Computed values

Crystal  Space group  experimental value  Functional  Bulk modulus [GPa]
orthorhombic Gd2O5C  Cmcm  -  r2SCAN  134
Bi2O3  P4/nmm  Bi2O3 (alpha, monoclinic, P21/c): bulk modulus 85.4 GPa (powder, 300 K, high-pressure synchrotron XRD)  r2SCAN+D4  58
NiWN2  P63/mmc  -  r2SCAN  296
rhombohedral GaO  R-3  -  r2SCAN  110
rhombohedral Mg2PBr  R-3m  -  r2SCAN  50
triclinic Ti5Li11O16  P-1  -  r2SCAN  117
half-Heusler TiFeTe  -  -  r2SCAN  157
orthorhombic Pd4La3Ge4  Immm  -  r2SCAN+rVV10  105
monoclinic WK2O4  C2/m  -  r2SCAN  33
rhombohedral Co3NaGe4  R-3m  -  r2SCAN  73
monoclinic Ga2CuSi4O12  C2  -  r2SCAN+U+rVV10  60
orthorhombic Sn3Al2Ga8Mg3P16  Pmn2_1  -  r2SCAN  77